Computed values

When hexagonal ZrPdSi [P-62m] is calculated with SG4, the volume per atom is 16.1 Å³ per atom. We ran MACE-MPA-0 (machine-learned potential) on PdIn [P6/mmm] and found that its volume per atom is 21.3 Å³ per atom. We ran DFT (PBEsol) on trigonal Gd₂CN₂O₂ [P-3m1] and found that its maximum local spin moment is 6.780 μB. When tetragonal Fe₃Co₃Pt₂ [P4mm] is calculated with EAM (force field) (remark: doubtful: it relaxed to a cell whose proportions differ from the given one's by over 8%), the c44 is 109.9 GPa, the Voigt-Reuss-Hill Poisson ratio ν_VRH is 0.371, the vL (polycrystal) is 4.714 km s⁻¹, the vt (polycrystal) is 2.132 km s⁻¹ and the Debye temperature (elastic) is 313.7 K. When hexagonal HfWN₂ [P-6] is calculated with MS1, the N(E) within ~0.4 eV of EF is 0.161 states/eV per atom. When monoclinic Ti₂Nb₆C₄AsP₃ [Cm] is calculated with DFT (r2SCAN), the density is 6.657 g/cc, the average nearest-neighbor distance is 2.297 Å, the length of lattice vector a is 23.88 Å, the b is 3.284 Å, the length of lattice vector c is 5.692 Å and the conventional-cell β is 103.8 °. When tetragonal SrLaRu₂Pb₂ [P4mm] (on the lattice of SrLaRu2Ge2) is calculated with hybrid DFT (HSE06), the N(E) within ~0.2 eV of EF is 0.658 states/eV per atom. We ran rigid-ion Morse (force field) on MgZn2O3 [I-4m2] (+2% biaxial strain in the (110) plane) and found that its strain-induced change in total energy is 1.855 meV atom⁻¹ and its avg. in-plane stress (+ = tension) is 1.188 GPa. When triclinic C₇H₇ClN₂O [P-1] is calculated with r²SCAN+D3(BJ) (remark: doubtful), the average electron effective mass is 2.40 mₑ. We ran hybrid DFT (HSE06) on tetragonal Al₂PSb [I-42d] and found that its theoretical electronic band gap is 1.81 eV. When tetragonal TiCo₂Al₅ [I4/mmm] is calculated with hybrid DFT (HSE06), the formation energy per atom is -0.44 eV/atom. We ran DFT (PBEsol) on Tl2CaMn2Te4 [C2/m] and found that its average electron effective mass is 1.19 mₑ. We ran DFT-LDA on Y3BiO7 [Cmcm] and found that its theoretical min. direct gap is 1.534 eV. We ran DFT (r2SCAN) on monoclinic W₃Mo₂Ru₃ [Pm] (at 20 GPa) and found that its longest W bond length in the first coordination shell is 3.362 Å and its dilatation ΔV/V is -5.728 %. When trigonal KNiGaF₆ [P312] is calculated with DFT (PBEsol) (remark: doubtful: two programs disagree under PBEsol), the Im(ñ) at 193 nm is 0.166. When trigonal Zr₃Si₅C₈ [P3m1] is calculated with PET-OMat-S (machine-learned potential), the c44 is 25.91 GPa, the Voigt-Reuss-Hill Poisson ratio ν_VRH is 0.338, the vL (polycrystal) is 7.685 km s⁻¹, the vt (polycrystal) is 3.800 km s⁻¹ and the Debye temperature (elastic) is 543.5 K. We ran WC on D022 VPt₃ and found that its magnetization M is 0.12 Bohr magnetons per atom. When VPt3 (I4/mmm) is measured, the saturation moment per atom is 0.025 μB (4.2 K, high-field magnetization to 150 kOe). When NaNbO2 [P-6m2] is calculated with hybrid DFT (HSE06), the average electron effective mass is 0.90 mₑ. We ran vdW-DF on orthorhombic Ti₂Pt₃ [Cmcm] and found that its theoretical electronic band gap is 0.00 eV. When trigonal PtSn₄S₈Se₂ [P3m1] is calculated with GW (G0W0@HSE06), the theoretical min. direct gap is 2.319 eV. When monoclinic Ag₂NiCu₂Al₅ [Cm] is calculated with MACE-MPA-0 (machine-learned potential) (remark: without LO-TO splitting), the highest optical phonon frequency at Γ is 357 cm⁻¹. When Na2TiF6 [P-31m] is calculated with rMS-RPBEl, the volume per atom is 14.2 Å³ per atom. In experiments on Na2TiF6 (P-3m1), the volume is 13.93 Å³/atom (diffraction). We ran HSE06+D3(BJ) on triclinic C₇H₃ClN₂O₂ [P-1] and found that its theoretical min. direct gap is 3.848 eV. When orthorhombic MgCd₄Zn₂Te₇ [Imm2] (-1% uniaxial strain along [100]) is calculated with hybrid DFT (HSE06), the theoretical electronic band gap is 1.81 eV.